DFT results

* SnSi3 [P-4m2], on the lattice of GeSi3: AM05 (remark: doubtful) near-Fermi-level density of states (DOS, window half-width ≈ 0.2 eV) 0.025 states/eV per atom
* trigonal Mg₂Pb [P3̄m1, No. 164]: r2SCAN near-Fermi-level density of states (DOS, window half-width ≈ 0.2 eV) 0.329 states/eV per atom
* MoAl2 [P4/mmm], -0.75% biaxial strain in the (001) plane: r2SCAN near-Fermi-level density of states (DOS, window half-width ≈ 0.2 eV) 0.461 states/eV per atom, Fermi-surface average of v_F 4.523 10⁵ m/s, elastic strain energy 1.383 meV/atom, avg. in-plane stress (+ = tension) -1.603 GPa
* rhombohedral PbSb₂Si [R3m, No. 160], constrained to the PbSiBi₂ lattice: PBE near-Fermi-level density of states (DOS, window half-width ≈ 0.2 eV) 0.452 states/eV per atom
* orthorhombic C₂Hf₄N₃Zr [Imm2, No. 44], (001) in-plane biaxial strain of +0.5%: TPSS near-Fermi-level density of states (DOS, window half-width ≈ 0.2 eV) 0.266 states/eV per atom
* orthorhombic CoPdPt [Imm2, No. 44]: LDA (VWN) near-Fermi-level density of states (DOS, window half-width ≈ 0.2 eV) 0.971 states/eV per atom, Fermi-surface average of v_F 3.376 10⁵ m/s, degree of spin polarisation around E_F -50.83 %, largest local magnetic moment (spin contribution) 1.953 Bohr magnetons
* trigonal HfN₂Ru [P3̄m1, No. 164]: PBEsol near-Fermi-level density of states (DOS, window half-width ≈ 0.2 eV) 0.399 states/eV per atom
* cubic LaMgNi₂S₆ [Fm3̄m, No. 225]: PBEsol near-Fermi-level density of states (DOS, window half-width ≈ 0.2 eV) 0.653 states/eV per atom
* tetragonal CuIMgP [P4/mmm, No. 123]: PBEsol+SOC near-Fermi-level density of states (DOS, window half-width ≈ 0.2 eV) 0.602 states/eV per atom
* monoclinic GePd₄Si₃ [Pm, No. 6], (001) in-plane biaxial strain of +2.4%: PBEsol near-Fermi-level density of states (DOS, window half-width ≈ 0.2 eV) 0.232 states/eV per atom, elastic strain energy 11.32 meV/atom, avg. in-plane stress (+ = tension) 4.951 GPa
* rhombohedral GeN₂Ti [R3̄m, No. 166]: PBE (remark: doubtful) near-Fermi-level density of states (DOS, window half-width ≈ 0.2 eV) 0.138 states/eV per atom
* beta′-AgZn, (001) in-plane biaxial strain of +1%: PBEsol near-Fermi-level density of states (DOS, window half-width ≈ 0.2 eV) 0.244 states/eV per atom, Fermi-surface average of v_F 14.09 10⁵ m/s
* TiNbC2 [R-3m]: r2SCAN near-Fermi-level density of states (DOS, window half-width ≈ 0.2 eV) 0.305 states/eV per atom, Fermi-surface average of v_F 6.452 10⁵ m/s
* cubic CdLi₂Sn [Fm3̄m, No. 225]: r2SCAN near-Fermi-level density of states (DOS, window half-width ≈ 0.2 eV) 0.326 states/eV per atom
* tetragonal CHfNTi [P4/mmm, No. 123], uniaxially strained by +0.8% along [001]: LDA near-Fermi-level density of states (DOS, window half-width ≈ 0.2 eV) 0.307 states/eV per atom, Fermi-surface average of v_F 6.406 10⁵ m/s
* A15 V3Sb [Pm-3n]: r2SCAN near-Fermi-level density of states (DOS, window half-width ≈ 0.2 eV) 0.525 states/eV per atom
* trigonal CGe₂Si₂Sn [P3m1, No. 156]: PW91 near-Fermi-level density of states (DOS, window half-width ≈ 0.2 eV) 0.273 states/eV per atom
* orthorhombic HfSi₄Ti₂Zr [Pmmm, No. 47], pressure: 12 GPa: LDA near-Fermi-level density of states (DOS, window half-width ≈ 0.2 eV) 0.491 states/eV per atom
* hexagonal Co₅Y [P6/mmm, No. 191]: WC near-Fermi-level density of states (DOS, window half-width ≈ 0.2 eV) 1.528 states/eV per atom, degree of spin polarisation around E_F -76.61 %, largest local magnetic moment (spin contribution) 1.449 Bohr magnetons [lab value: ordered moment = 1.72 μB (CaCu5 type, for Co, 3g site, neutron diffraction)]
* rutile NbO₂: LDA near-Fermi-level density of states (DOS, window half-width ≈ 0.2 eV) 0.505 states/eV per atom
* tetragonal AuNa₂ [I4/mcm, No. 140]: PBEsol (remark: doubtful) near-Fermi-level density of states (DOS, window half-width ≈ 0.2 eV) 0.323 states/eV per atom
* CuO [P42/mmc]: r2SCAN near-Fermi-level density of states (DOS, window half-width ≈ 0.2 eV) 0.552 states/eV per atom, Fermi-surface average of v_F 2.973 10⁵ m/s, G_H 22.52 GPa, VRH Young's modulus 64.62 GPa, C11 226.4 GPa, C12 88.15 GPa [lab value: CuO (C2/c): shear modulus = 47 GPa (polycrystal, measured elastic data extrapolated to full density), Young's modulus = 125 GPa (polycrystal, measured elastic data extrapolated to full density)]
* hexagonal SeSnTe [P6₃mc, No. 186], constrained to the MoSeTe lattice: rev-vdW-DF2 near-Fermi-level density of states (DOS, window half-width ≈ 0.2 eV) 0.680 states/eV per atom
* rhombohedral BiFe₂O₆Sc [R3, No. 146], spin-polarized, FM: MS2 near-Fermi-level density of states (DOS, window half-width ≈ 0.2 eV) 0.632 states/eV per atom, degree of spin polarisation around E_F -99.27 %, largest local magnetic moment (spin contribution) 1.046 Bohr magnetons